First-principles data

## KPtSi2 (R-3m)
r2SCAN+rVV10 results
volume: 22.3 Å^3/atom

## Eu5Nb4TcO20 (C2/c)
r2SCAN results
volume: 13.1 Å^3/atom

## Al2S3 (P3m1)
r2SCAN results
volume: 20.1 Å^3/atom

## Tl2BiInS4 (C2/c)
r2SCAN+rVV10 results
volume: 25.3 Å^3/atom

## Ba2SrSnN (R-3m)
r2SCAN+rVV10 results
volume: 31.6 Å^3/atom

## NaBaAgS2 (I-4m2)
HSE06 results
volume: 23.5 Å^3/atom

## LiCrS2 (Fd-3m)
r2SCAN+rVV10 results
volume: 15.6 Å^3/atom
experimental value: LiCrS2 (P-3m1): volume 15.57 Å³/atom (diffraction)

## Na2LaIO6 (P21)
PBE results
volume: 13.9 Å^3/atom

## NiRuTaTe2 (Pnma)
r2SCAN+rVV10 results
volume: 20.2 Å^3/atom

## CrZnSbTe (P63mc)
r2SCAN results
volume: 25.0 Å^3/atom

## BeCrO4 (Cc)
r2SCAN+U results
volume: 15.2 Å^3/atom

## LiAgF6 (Fm-3m)
PBE results
volume: 15.8 Å^3/atom

## ScNiGe (I4/mmm)
PBE results
volume: 19.8 Å^3/atom

## RbKSmNbO5 (P4/nmm)
r2SCAN results
volume: 16.7 Å^3/atom

## NaPS3 (R-3)
HSE06 results
volume: 19.3 Å^3/atom

## CuHgSeBr (Pmma)
PBE results
volume: 27.4 Å^3/atom
experimental value: volume 25.45 Å³/atom (diffraction)